DFT results

Compound  Symmetry  measured  Functional  Saturation magnetic polarisation Js [T]
2H-CoSrO3  -  CoSrO3 (Pm-3m): net moment 0.5 μB/atom (on a bulk sample)  r2SCAN+U  0.20
VPaSr2S6  P21/c, #14  -  DFT-r2SCAN  0.099
PuAuCsS3  Cmcm, #63  -  r2SCAN+rVV10  0.29
Sn2PuTlBr8  P-1, #2  -  r2SCAN+U  0.13